Simulation summary

| Crystal | Space group | System | Theory | Remark | Result | experiment |
|---|---|---|---|---|---|---|
| Mg2Pb3S3Se2 | R-3m | - | HISS | - | mean electron mass 0.30 m_e | - |
| LaAgCu4 | F-43m, no. 216 | - | r²SCAN+SOC | - | computed band gap 0.00 eV | - |
| HfTiZn | P4/nmm, no. 129 | - | PBEsol | without LO-TO splitting | top optical phonon 279 cm-1 | - |
| Hf5ZrGa3N3 | Cm | - | PBEsol | - | density of states within about 0.4 eV of the Fermi level 0.346 states/eV per atom; shear modulus (Hill average) 108.8 GPa; Young's modulus (Hill average) 267.7 GPa; highest zone-centre vibration of the computed cell 559.0 cm⁻¹; energy of mixing from Hf2GaN and Zr2GaN in the R3m structure 0.437 meV/atom; Poisson's ratio (Hill average) 0.230 | - |
| BaSrCa2Ge2 | Pmn21, no. 31 | at the lattice parameters of BaSrCa2Sn2 | PBEsol | - | lowest optical phonon at the zone centre (negative if imaginary) 44.87 cm⁻¹ | - |
| BaRuP | P4/nmm, no. 129 | - | HSE06 | - | computed band gap 0.00 eV | - |
| KAgSO4 | I-4, no. 82 | - | r²SCAN | - | density 3.073 g/cm³; mean distance to the nearest neighbour 1.771 Å; lattice constant a 5.885 Å; lattice constant c 7.583 Å; mean distance from the K site to its 4 nearest neighbours 2.654 Å | - |
| ZrSnPtSe6 | Cm, no. 8 | - | r²SCAN+D3(BJ) | - | hole mass (harmonic mean over directions) 0.504 m_e | - |
| SrZnHgAl2 | Cmcm | - | AM05 | - | density of states within about 0.4 eV of the Fermi level 0.368 states/eV per atom; energy of mixing from SrZn2Al2 and SrHg2Al2 in the I4/mmm structure -8.865 meV/atom | - |
| Ni2CuSi | I4/mmm | - | PET-OMat-S (machine-learned potential) | - | volume 11.0 Å³/atom | - |
| BePbSb2 | I-42d | +2% biaxial strain in the (100) plane | AM05 | - | volume 29.6 Å³/atom | - |
| MgHf3C | Pm-3m, no. 221 | - | PBEsol | without LO-TO splitting | top optical phonon 605 cm-1 | - |
| BaCaIn2N2 | Imma, no. 74 | - | LDA | - | density of states within about 0.4 eV of the Fermi level 0.192 states/eV per atom | - |
| ZrGeS2Se2 | P-3m1, no. 164 | - | TASK | - | mean electron mass 0.39 m_e | - |
| Sc2IrCu | Fm-3m | - | r²SCAN | - | electron-phonon coupling constant λ 0.276; electrons' mean free path at 300 K 9.023 nm | - |
| MoNiGe | P-6m2, no. 187 | - | r²SCAN | - | volume 13.4 Å³/atom | - |
| RuCuAl4 | R-3m, no. 166 | - | PBEsol | - | density of states within about 0.2 eV of the Fermi level 0.377 states/eV per atom; shear modulus (Hill average) 47.27 GPa; Young's modulus (Hill average) 124.2 GPa; elastic constant C11 175.9 GPa; elastic constant C12 79.24 GPa; elastic constant C13 71.91 GPa | - |
| HfZrN2 | P-3m1 | - | PBEsol | - | energy of formation -1.87 eV/atom | - |
| AlGaN2 | P3m1, no. 156 | superlattice with a 1 + 1 repeat | r²SCAN | - | highest zone-centre vibration of the computed cell 720.1 cm⁻¹ | - |
| ZrTiN2 | P-3m1 | - | PBEsol | - | resistivity from phonons at 300 K (in the basal plane) 33.78 μΩ cm; resistivity from phonons at 300 K (along c) 9.971 μΩ cm; electron-phonon coupling constant λ 0.375; electrons' mean free path at 300 K 7.673 nm | - |
| K4H2ClBr | P2/m, no. 10 | 4 GPa | r²SCAN+D3(BJ) | - | static permittivity 4.7 | - |
| TaVW2 | Imm2, no. 44 | - | rev-vdW-DF2 | - | density of states within about 0.2 eV of the Fermi level 0.790 states/eV per atom; mean Fermi velocity 4.878 10⁵ m/s | - |
| half-Heusler LiZnN | - | ε_[111] = +1%, uniaxial | PBEsol+D3 | - | lowest optical phonon at the zone centre (negative if imaginary) 370.5 cm⁻¹ | - |
| perovskite KZnF3 | - | biaxially strained by +1.5% in the (001) plane | PBEsol | - | volume 13.5 Å³/atom | unstrained KZnF3 (Pm-3m): volume = 13.29 Å³/atom (diffraction) |